DFT results

* CsY2TlS4 (P-6m2): PET-MAD-S 1.6 (machine-learned potential) bulk elastic modulus 45 GPa
* triclinic CdGePAs (P1, #1): DFT-HSE06 energy relative to the Cc ordering 2.867 meV per atom
* orthorhombic Rb2MgIBr3 (Immm, #71), at 1.5 GPa: SCAN0 calculated minimum direct band gap 6.045 eV, median energy of optical transitions 10.39 eV
* HfSn3S7Te (P3m1): DFT-HSE06 calculated band-gap energy 0.00 eV
* tetragonal Ti8PdAuZn2 (I4/mmm, #139): DFT-PBEsol (remark: without LO-TO splitting) top zone-centre optical mode 294 cm⁻¹
* orthorhombic NiPt (Amm2, #38), +0.5% axial strain in the [001] direction: DFT-PBEsol optical reflectance for 589 nm light 69.85 %, optical constant n at 589 nm 2.448, imaginary part of the refractive index at 589 nm 4.537, optical constant n at 193 nm 1.417, imaginary part of the refractive index at 193 nm 1.582
* tetragonal Sr2Cu2BiSb (P-4m2, #115): SevenNet-0 (machine-learned potential) minimum optical phonon frequency ω_min at the Γ point (imaginary modes negative) -33.91 cm⁻¹
* rhombohedral Ga3Al2PSb4 (R3m, #160): MACE-MPA-0 (machine-learned potential) bulk elastic modulus 54 GPa
* AlWMo2Co12 (P-6m2): DFT-r2SCAN (remark: doubtful: a missing or small moment may come from starting with too little spin, or none) density of states N(E) averaged over approximately EF ± 0.4 eV 0.942 states/eV per atom
* orthorhombic bismuth tantalate (Cmc21, #36): DFT-r2SCAN (remark: doubtful) CBM effective mass 1.02 m0
* orthorhombic TaAu3 (Pmmn, #59): DFT-PBEsol density of states N(E) averaged over approximately EF ± 0.2 eV 0.329 states/eV per atom, G_Hill 68.48 GPa, Young's modulus (Voigt–Reuss–Hill average) 185.0 GPa, VRH Poisson's ratio 0.350, polycrystalline longitudinal sound velocity 3.962 km/s, transverse sound velocity vt of the polycrystalline aggregate 1.901 km/s
* cubic Zr4Ni5Au3Sn4 (P-43m, #215): DFT-PBEsol minimum optical phonon frequency ω_min at the Γ point (imaginary modes negative) -54.41 cm⁻¹
* monoclinic silica (Cc, #9), +1.5% biaxial (001) strain at constant perpendicular cell length: SCAN+rVV10 (remark: doubtful) hole eff. mass (directional harmonic avg.) 2.080 m0
* Ba2SrSn2O7 (I4/mmm), at 15 GPa: DFT-PBEsol (remark: doubtful) hole eff. mass (directional harmonic avg.) 2.084 m0
* tetragonal FePt3Ni12 (P4/mmm, #123): MGGAC density of states N(E) averaged over approximately EF ± 0.4 eV 0.923 states/eV per atom, spin polarisation near the Fermi level -68.06 %, max. atomic spin moment ms 3.208 Bohr magnetons
* monoclinic Ag3AlS4 (Pc, #7): PBEsol+D3 density of states N(E) averaged over approximately EF ± 0.4 eV 0.583 states/eV per atom
* tetragonal Sr2Lu2O5 (P4/mmm, #123): DFT-r2SCAN CBM effective mass 0.39 m0
* monoclinic La2TaNbO8 (C2, #5), biaxially strained by +0.8% in the (100) plane: evGW0@r2SCAN calculated band-gap energy 5.98 eV
* tetragonal Nb3MoRu2 (P4/mmm, #123), +1.5% axial strain in the [001] direction: MS0 strain energy per atom 3.085 meV per atom, uniaxial stress σ (positive in tension) 4.489 GPa
* monoclinic Sc2TaNbO8 (P2, #3): HSE06+BSE lowest direct exciton binding energy 0.722 eV, photon energy of the first optically allowed exciton resonance 4.779 eV, optical reflectance for 589 nm light 15.79 %, optical constant n at 589 nm 2.319
* tetragonal CaPt2ZnSn (P4/nmm, #129): DFT-r2SCAN density of states N(E) averaged over approximately EF ± 0.2 eV 0.499 states/eV per atom, second-order elastic constant C11 111.1 GPa, second-order elastic constant C12 67.31 GPa, second-order elastic constant C13 104.4 GPa, second-order elastic constant C33 153.0 GPa, second-order elastic constant C44 30.16 GPa
* tetragonal HgNiC4N4S4 (I-4, #82): MACE-MPA-0 (machine-learned potential) ΔEf 0.15 eV/atom
* trigonal Al4NPAs2 (P3m1, #156): DFT-r2SCAN ΔEf -0.61 eV/atom
* tetragonal Zr5Al3 (I4/mcm, #140): DFT-r2SCAN ΔEf -0.42 eV/atom [measured: formation enthalpy -384 kJ/mol (Knudsen effusion)]